According to DFT (LDA), a 2D sheet of orthorhombic germanium monoselenide (2L) has an ionization energy of 4.77 eV. Measurements on GeSe (orthorhombic (GeS-type, Pnma)) find an ionisation energy of 5.47 eV (photoemission).

According to HSE06@PBE, the (11-20) sodium bismuth disulfide surface (R-3m) (4.1 Å thick) has an ionization energy of 5.48 eV.

At the DFT-PBE level, a 2D sheet of Hf3Se2S4 shows an ionization energy of 6.26 eV.

According to PBE+D3(BJ), a 2D sheet of WSSe (R3m) (3L) (remark: doubtful) has an ionization energy of 3.54 eV.

According to PBEsol+D3(BJ), a 2D sheet of 1T-tin(IV) selenide (5L) has an ionization energy of 5.84 eV.

At the DFT-PBEsol level, the (010) gamma-YDS surface (P2_1/c) (5.4 Å thick) shows an ionization energy of 6.24 eV.

At the DFT (LDA) level, a 2D sheet of boron nitride (P-6m2) (2L) (remark: doubtful) shows an ionization energy of 6.14 eV.

According to HSE06@PBE, a 2D sheet of beta-gallium(II) selenide (4L) has an ionization energy of 5.60 eV. As measured, GaSe (P-6m2) has an ionisation energy of 5.4 eV (ultraviolet photoemission in ultrahigh vacuum).

At the HSE06@PBE level, a sheet of HfSSe (C2/m) (1 layer) shows an ionization energy of 6.27 eV.

According to rVV10, the (100) Ga2AlSb3 surface (Imm2) (4.3 Å thick) has an ionization energy of 4.97 eV.

According to DFT-PBEsol, the (11-20) B2NP surface (R3m) (8.6 Å thick) has an ionization energy of 4.78 eV.

At the HSE06@PBE level, the (11-20) caesium dichloroiodide surface (R-3m) (15.0 Å thick) shows an ionization energy of 6.39 eV.

According to vdW-DF-cx, the (010) monoclinic zirconium oxide surface (P2_1/c) (5.2 Å thick) has an ionization energy of 3.71 eV.

According to DFT-PBE, the (010) InAl2P3 surface (Imm2) (12.0 Å thick) has an ionization energy of 5.53 eV.

According to DFT (LDA), a 2D sheet of BiSbSe2Te (R3m) (2L) has an ionization energy of 5.53 eV.

According to HSE06@PBE, the (10-10) 2H-LiNbS2 surface (P6_3/mmc) (5.8 Å thick) (remark: doubtful: the step to a band edge, which was taken from another method's bands, may not hold here) has an ionization energy of 4.74 eV.

According to DFT (LDA), a 2D sheet of Zr2SnPtS8 (C2/m) (2L) has an ionization energy of 6.56 eV.

According to RPBE, the (010) m-hafnium dioxide surface (5.2 Å thick) has an ionization energy of 3.69 eV.

At the DFT-PBE level, the (11-20) PbSnSSe surface (R3m) (4.3 Å thick) shows an ionization energy of 4.71 eV.

At the DFT (r2SCAN) level, the (110) surface of WSiO4 (I41md) (6.5 Å film) shows an ionization energy of 4.88 eV.

According to DFT (r2SCAN), the (001) sodium hydride surface (Fm-3m) (21.5 Å thick) has an ionization energy of 4.42 eV.

According to DFT (r2SCAN), the (100) MgCdZn3Se5 surface (Imm2) (6.1 Å thick) has an ionization energy of 5.85 eV.

At the DFT-PBEsol level, the (11-20) In2PSb surface (P3m1) (8.7 Å thick) shows an ionization energy of 4.97 eV.

At the DFT (LDA) level, a 2D sheet of SnPbGe6S3Se5 (remark: doubtful) shows an ionization energy of 4.66 eV.

According to DFT-PBE, a sheet of Sb2S3 (Pnma) (2 layers) has an ionization energy of 5.51 eV.

According to DFT-PBE, the (11-20) HgZnSeTe surface (R3m) (6.6 Å thick) has an ionization energy of 5.32 eV.

At the DFT (LDA) level, the (11-20) surface of Al2PSb (R3m) (4.1 Å film) shows an ionization energy of 5.70 eV.

At the PBE0@PBE level, the (100) surface of InI (Cmcm) (7.1 Å film) shows an ionization energy of 5.89 eV.

At the vdW-DF-C09 level, a 2D sheet of 1T-platinum(IV) selenide (P-3m1) (2L) shows an ionization energy of 5.13 eV.

According to HSE06@PBE, a (110)-oriented film of CdZnTe2 (thickness ≈ 9 Å, Se substituted for the outermost Te) has an ionization energy of 5.91 eV.

According to HSE06@PBE, In at the Mo position in a sheet of WMoS4 (+1% in-plane biaxial strain, 16.7% In doping) (remark: doubtful) has an ionization energy of 5.74 eV.

At the DFT (LDA) level, the (100) In2AlN3 surface (Cmc2_1) (15.3 Å thick) shows an ionization energy of 5.61 eV.